Computed values

- hexagonal Nb5Ge3B (P63/mcm): r2SCAN volume 15.4 Å³ per atom
- rhombohedral Y6TaO12 (R-3): r2SCAN volume 13.5 Å³ per atom
- tetragonal LiNiRhF6 (P42nm): r2SCAN+U volume 11.0 Å³ per atom
- monoclinic Rh2InAs (P21/c): r2SCAN+rVV10 volume 16.8 Å³ per atom
- orthorhombic MnFe2Ge3 (Cmmm): r2SCAN volume 14.7 Å³ per atom
- monoclinic K2Dy4Cu4S9 (C2/m): r2SCAN+rVV10 volume 20.8 Å³ per atom [experiment: volume 21.20 Å³/atom (diffraction)]
- rhombohedral Th2Se3 (R-3m): r2SCAN+rVV10 volume 30.0 Å³ per atom
- Nb3Ge2 (P4/mbm): r2SCAN+rVV10 volume 16.6 Å³ per atom
- Ga3SiCN3 (P3m1): r2SCAN volume 11.1 Å³ per atom
- rhombohedral TeO3 (R-3c): r2SCAN volume 11.5 Å³ per atom [experiment: volume 11.35 Å³/atom (diffraction)]
- trigonal MgHfCl6 (P-31c): r2SCAN+U+rVV10 volume 25.1 Å³ per atom
- tetragonal ScNbSi (P4/nmm): r2SCAN volume 18.6 Å³ per atom
- SiSe2 (I-42d): HSE06+D3 volume 24.2 Å³ per atom [experiment: SiSe2 (Ibam): volume 28.25 Å³/atom (diffraction)]
- tetragonal CuCr2O4 (I41/amd): r2SCAN+U volume 10.2 Å³ per atom [experiment: volume 10.10 Å³/atom (293 K, diffraction)]
- orthorhombic Si2Se (Cmcm): B3LYP volume 35.5 Å³ per atom
- hexagonal TbZrB4 (P6/mmm): r2SCAN volume 11.2 Å³ per atom